Calculated properties

Compound & Space group & Case & Functional & Remark & Result & measured \\
\hline
SnGe & P6₃mc & -0.5% uniaxial strain along [0001] & SCAN & - & density of states within about 0.2 eV of the Fermi energy 0.030 states/eV per atom; total energy per atom referenced to zero strain 0.278 meV per atom; uniaxial stress σ (positive in tension) -0.582 GPa & - \\
Na2BaSrSb2 & P-4m2 & - & PET-OMAD-S (machine-learned potential) & - & Voigt–Reuss–Hill shear modulus 8.11 GPa; Hill-averaged Young's modulus 21.85 GPa; C11 33.32 GPa; C12 20.54 GPa; C13 17.10 GPa; C33 39.40 GPa & - \\
Rh₂CuAl₃ & P4/mmm & - & HSE06 & - & calculated bandgap 0.00 eV & - \\
Hf3S2Se2Te2 & P3m1 & -2.25% biaxial strain in the (0001) plane, other dimensions held & rVV10 & - & wavenumber of the lowest-lying optical phonon at the Brillouin zone centre (negative if imaginary) 18.65 cm⁻¹ & - \\
TiSnTe & P4/nmm & - & OFR2 & - & density of states within about 0.2 eV of the Fermi energy 0.385 states/eV per atom & - \\
MgCdS₂ & I-42d & - & PBEsol & - & C33 73.52 GPa; C44 26.37 GPa; Voigt-Reuss-Hill Poisson ratio ν_VRH 0.365; polycrystalline P-wave velocity 4.851 km/s; transverse elastic wave velocity in the polycrystal 2.238 km/s; θD^el 261.6 K & - \\
SnGeO₄ & I-4m2 & at 20 GPa & TASK & - & calculated direct gap Eg,dir 4.671 eV & - \\
Mo₂SnP & Pmn2₁ & - & r2SCAN+SOC & - & formation enthalpy -0.15 eV per atom & - \\
Sr₂RuAlO₆ & Fm-3m & +1% biaxial strain in the (001) plane & PBEsol & not the ground state & net spin moment 0.25 Bohr magnetons per atom & - \\
γ-titanium aluminide & - & - & PBEsol+DMFT & - & highest long-lived on-site d-electron moment in the paramagnetic (PM) phase 0.299 μ_B; largest instantaneous d-shell magnetic moment 1.660 μ_B; mass enhancement m*/m 1.298 & - \\
TiWMoSi₆ & Fmm2 & - & HSE06 & - & density of states within about 0.2 eV of the Fermi energy 0.246 states/eV per atom & - \\
ZnAlSbTe & R3m & - & HSE06 & - & cell volume per atom 29.2 Å³ per atom & - \\
beta-NaFeO2-type magnesium silicon nitride & - & - & r²SCAN & - & longest Mg bond length in the first coordination shell 2.123 angstrom & - \\
Nb₂SiC & P6₃/mmc & on the lattice of Nb2GaC & HSE06 & - & density of states within about 0.2 eV of the Fermi energy 0.467 states/eV per atom & - \\
SrAg₄P₂ & R-3m & - & LDA & - & cell volume per atom 18.6 Å³ per atom & - \\
YScIrNi & F-43m & - & PBEsol & - & room-temperature resistivity 8.7 uOhm cm & - \\
WNbCu₃Al₃ & P4mm & - & PBEsol & - & C33 214.1 GPa; C44 90.41 GPa; Voigt-Reuss-Hill Poisson ratio ν_VRH 0.309; polycrystalline P-wave velocity 5.549 km/s; transverse elastic wave velocity in the polycrystal 2.915 km/s; θD^el 401.7 K & - \\
lanthanum tungsten nitride & P2₁/m & on the lattice of YWN3 & r²SCAN & without LO-TO splitting & maximum zone-center phonon frequency (no LO-TO splitting) 1001 cm⁻¹ & - \\
TaNb₂Pd₃ & P4/mmm & - & PBEsol & - & wavenumber of the lowest-lying optical phonon at the Brillouin zone centre (negative if imaginary) 77.70 cm⁻¹; ρph(300 K) in the ab plane 14.71 uOhm cm; phonon-limited resistivity along the c axis at room temperature 13.75 uOhm cm; λ 0.497; electron mean free path λ (300 K) 5.588 nm & - \\
Al5P2As3 & I-4m2 & -2% biaxial strain in the (110) plane & PBEsol & without LO-TO splitting & maximum zone-center phonon frequency (no LO-TO splitting) 445 cm⁻¹ & - \\
HfZrGe₂ & R-3m & - & PET-MAD-S 1.6 (machine-learned potential) & - & C44 94.98 GPa; Voigt-Reuss-Hill Poisson ratio ν_VRH 0.308; polycrystalline P-wave velocity 4.629 km/s; transverse elastic wave velocity in the polycrystal 2.439 km/s; θD^el 299.1 K & - \\
AlBP₂ & P3m1 & at 6 GPa & r²SCAN & - & cell length a 3.442 angstrom; unit-cell parameter c 5.917 angstrom; D_calc 2.728 g/cm^3; average nearest-neighbor distance 2.058 angstrom; min. Al–1NN distance 2.232 angstrom; longest Al bond length in the first coordination shell 2.334 angstrom & - \\
W8Hg & I4/mmm & on the lattice of Ta8Hg & BLYP & - & density of states within about 0.2 eV of the Fermi energy 0.909 states/eV per atom & - \\
Cu2Al2S3Te & C2 & +1.5% biaxial strain in the (100) plane & PBEsol & without LO-TO splitting & maximum zone-center phonon frequency (no LO-TO splitting) 414 cm⁻¹ & - \\
H₂I₃ & Fdd2 & - & BEEF-vdW & doubtful: it relaxed to a cell whose proportions differ from the given one's by over 8% & cell volume per atom 33.9 Å³ per atom & - \\
CaAg₃Al₂ & Cmmm & - & HSE06 & - & wavenumber of the lowest-lying optical phonon at the Brillouin zone centre (negative if imaginary) 64.95 cm⁻¹ & - \\
gallium fluoride & R-3c & - & PBEsol & - & C44 65.35 GPa; polycrystalline P-wave velocity 4.692 km/s; transverse elastic wave velocity in the polycrystal 3.182 km/s; θD^el 454.0 K & - \\
Nb2CdC & P63/mmc & - & HSE06 & - & wavenumber of the lowest-lying optical phonon at the Brillouin zone centre (negative if imaginary) 61.55 cm⁻¹ & - \\
CsKSe & C2/m & on the lattice of CsTlSe & TPSSh & - & calculated direct gap Eg,dir 2.342 eV & - \\
Hf₂ZrGa₃ & Cmmm & +2.25% biaxial strain in the (001) plane, other dimensions held & HISS & - & calculated bandgap 0.00 eV & - \\
LaAlSn & P-6m2 & - & r²SCAN & - & cell length a 4.581 angstrom; unit-cell parameter c 4.424 angstrom; D_calc 5.878 g/cm^3; average nearest-neighbor distance 2.913 angstrom & - \\
scandium phosphate & P2₁/c & - & HSE12 & - & calculated bandgap 5.55 eV & ScPO4 (I41/amd): optical gap = 7.5 eV (powder, exciton peak in VUV luminescence excitation spectrum) \\